First-principles data

formula; symmetry; system; theory; result; lab value
β-gallium(III) selenide; Cc; -1% biaxial strain parallel to (100); PET-MAD-S 1.6 (machine-learned potential); average volume per atom 25 Å³ per atom; unstrained Ga2Se3 (Cc): volume = 24.56 Å³/atom (diffraction)
trigonal Hg3S2Te; P3m1; -; PET-OMAD-S (machine-learned potential); "elastic stiffness constant C44 9.38 GPa; ν_VRH 0.388; v_L (polycrystal) 2.897 km/s; polycrystalline shear wave velocity 1.240 km/s; Debye temperature Θ_D from the average sound velocity 137.0 K"; -
tetragonal Ba2AsNbO6; P4/mmm; -; GGA-PBE; "unit cell dimension a 4.136 Å; c 8.483 Å; calculated density 6.163 g/cm3; average nearest-neighbour interatomic distance 2.197 Å"; -
tetragonal yttrium silver vanadium oxide (YAgVO4); P4/nmm; -; PBE+U; average volume per atom 14 Å³ per atom; -
VW2CN2; Cm; -; GGA-PBEsol; density of states N(E) averaged over approximately E_F ± 0.2 eV 0.339 states/eV per atom; -
monoclinic indium aluminum nitride (In5AlN6); Cm; +0.75% strain applied along the [100] axis; LDA; average volume per atom 14 Å³ per atom; -
monoclinic niobium tungsten molybdenum sulfide (Nb2WMoS8); Cm; -1.5% strain applied along the [001] axis; PBE+D3(BJ); "longest S–neighbour distance in the first coordination sphere 2.454 Å; mean transverse strain ε_trans 0.236 %"; -
trigonal lutetium yttrium oxide (LuYO3); P3m1; +2% biaxial strain parallel to (0001); HSE; calculated bandgap 5.8 eV; -